Computed values

Crystal & Space group & Method & Atomic volume [A^3/atom] & observed \\
\hline
CaLaSi$_2$ & #59 & r2SCAN meta-GGA & 24.8 & - \\
Ba$_2$Nb$_4$O$_7$ & #139 & r²SCAN+rVV10 & 14.4 & - \\
matlockite-type PbIF & - & r²SCAN+rVV10 & 26.3 & volume = 26.33 Å³/atom (293 K, diffraction) \\
BaCu$_5$S$_4$ & #8 & r2SCAN meta-GGA & 17.9 & - \\
TlCuI2 & I-4m2 & HSE06+D3 & 30.9 & - \\
Na4Mg3ZnH12 & P-1 & r2SCAN meta-GGA & 10.6 & - \\
Cd$_2$GeS$_4$ & #121 & HSE06+D3 & 24.1 & - \\
CsPb$_2$Cl$_5$ & #65 & r²SCAN+rVV10 & 33.5 & CsPb2Cl5 (I4/mcm): volume = 30.19 Å³/atom (223 K, diffraction) \\
BaSi$_2$B$_2$O$_8$ & #62 & r2SCAN meta-GGA & 11.7 & volume = 11.57 Å³/atom (diffraction) \\
Ag$_2$CdGeS$_4$ & #31 & r2SCAN meta-GGA & 23.0 & - \\
ThPt2 & I4/mmm & r2SCAN meta-GGA & 21.1 & - \\
KHTe & #160 & r²SCAN+rVV10 & 30.1 & - \\